Within r2SCAN+D3(BJ), lead incorporated on the bismuth sublattice in demicheleite-(I) (bismuth sulfoiodide) (1 in 8) is found to have a substitution energy of 0.71 eV.
Within LAK, tin incorporated on the aluminum sublattice in rhombohedral ScAlAs2 (R-3m) (1 in 7) (remark: doubtful: it includes the strain energy of another functional's geometry) is found to have a substitution energy of 1.46 eV.
monoclinic HfZr3Se7S (C2) was studied in GFN1-xTB (tight binding), where its V/N equals 25.9 Å3/atom.
Within GGA-PBE, Sn2GeSi5C4 (Pm) is found to have a near-Fermi-level density of states (DOS, window half-width ≈ 0.4 eV) of 0.202 states/eV per atom.
Within GGA-PBEsol, Cs3RbCl4 (Im-3m) is found to have a mean electronic dielectric constant ε∞ of 2.918, a n∞ (orientational average) of 1.708 and a birefringence Δn (ne − no) of 0.000.
Within PBE+D3, neutral interstitial magnesium in orthorhombic magnesium silicon nitride (32-atom cell, from the pure elements) (remark: doubtful: it includes the strain energy of another functional's geometry) is found to have a ΔEf of 7.00 eV.
Within SCAN, anti-CdI2-type tantalum hemicarbide is found to have a near-Fermi-level density of states (DOS, window half-width ≈ 0.2 eV) of 0.225 states/eV per atom and a ⟨vF⟩ of 4.910 10⁵ m/s.
the Cu2Sb-type manganese aluminum germanide (100) surface (5.8 Å film) was studied in DFT-LDA, where its magnetic moment equals 0.85 μB per atom.
tetragonal YNi2Si2 (I4/mmm) was studied in LDA (VWN), where its near-Fermi-level density of states (DOS, window half-width ≈ 0.2 eV) equals 0.624 states/eV per atom.
Chlorine incorporated on the carbon sublattice (next to 3 Nb and 2 Ta) in hexagonal TaNbC2 (P-6m2) (1 in 16) was studied in MACE-MPA-0 (machine-learned potential), where its substitution energy equals 1.79 eV.
In the lab, bulk MgO (rock salt, Fm-3m) shows a band gap of 7.83 eV. Within HSE06 hybrid DFT, the h-magnesium oxide (0001) surface (P6_3/mmc) (6.3 Å film) is found to have a computed band gap Eg of 4.73 eV.
A neutral Si vacancy in α-cristobalite SiO2 (P41212) (24-atom cell) was studied in GGA-PBEsol, where its net spin magnetic moment per cell equals 4 μB and its maximum local spin moment equals 0.569 μB.
Phosphorus incorporated on the sulfur sublattice (next to 1 Hf and 2 Sn) in orthorhombic HfSnS4 (Imma) (1 in 16) was studied in r2SCAN meta-GGA, where its net spin magnetic moment per cell equals 1 μB and its maximum local spin moment equals 0.342 μB.
Within PBE0@PBE, the (111) surface of Cs2TeI6 (Fm-3m) (20.1 Å film) is found to have an electron affinity of 3.82 eV.
The (110) surface of rock-salt CdTe (Fm-3m) (8.6 Å film) was studied in DFT-LDA, where its near-Fermi-level density of states (DOS, window half-width ≈ 0.2 eV) equals 0.227 states/eV per atom.
Within GGA-PBEsol, a neutral nitrogen vacancy in ε-nickel nitride (24-atom cell, Ni-rich) is found to have a ΔEf of 0.69 eV.